Benchmark for K4Na2Si6O15 (C2/c)

Volume. Measurements give 14.72 Å³/atom (150 K, diffraction). Calculations give 15.03 Å³/atom with r²SCAN.